DFT results

## NaInAsH in P63mc
DFT (PBEsol) results
bulk modulus: 30 GPa

## Pt-Ni-Zn compound Pt2NiZn in I4/mmm, FM state
DFT (PBEsol) results
bulk modulus: 225 GPa

## LaInHgTe3 in Cmcm
DFT (PBEsol) results
bulk modulus: 25 GPa

## As2Ba3Ni2O12Sr in P-4m2
CHGNet 0.3.0 (machine-learned potential) results
bulk modulus: 146 GPa

## zirconium tungsten oxide Zr7W6O30 in P3
DFT (PBEsol) results
bulk modulus: 104 GPa

## Mo-Rh-Ni compound MoRhNi2 in P4/mmm
DFT (PBEsol) results
bulk modulus: 266 GPa

## Ba2BrGaO3 in P4/nmm
MACE-MPA-0 (machine-learned potential) results
remark: doubtful: the cell is unstable against strain in DFT
bulk modulus: 24 GPa

## Mn-Fe-Pd-Ni compound Mn2FePdNi2 in P3m1
PET-OMat-S (machine-learned potential) results
bulk modulus: 125 GPa

## SbSc3Se2Te4 in Pm
MACE-MPA-0+D3(BJ) (machine-learned potential) results
bulk modulus: 27 GPa

## Sc-Mn-Pb compound ScMnPb in P4/nmm
DFT-LDA results
bulk modulus: 97 GPa

## Cu2MnSSe3Si in Cm, cell parameters taken from Cu2CdSiSSe3
PET-OMat-S (machine-learned potential) results
bulk modulus: 53 GPa

## Pt-Ag compound PtAg5 in C2/m
SevenNet-0 (machine-learned potential) results
bulk modulus: 107 GPa

## Ca2O4Si in I4/mmm, 16 GPa
DFT (PBEsol) results
bulk modulus: 239 GPa
measured: Ca2O4Si (P21/c) at ambient pressure: bulk modulus 103 GPa (powder)

## La-Pd-Hg compound La3Pd4Hg4 in Immm
SevenNet-0 (machine-learned potential) results
bulk modulus: 77 GPa

## Sc-Al compound Sc3Al in Pm-3m
SevenNet-0 (machine-learned potential) results
bulk modulus: 64 GPa

## lanthanum indium selenide La6InSe8 in Fm-3m
PET-OMat-S (machine-learned potential) results
bulk modulus: 55 GPa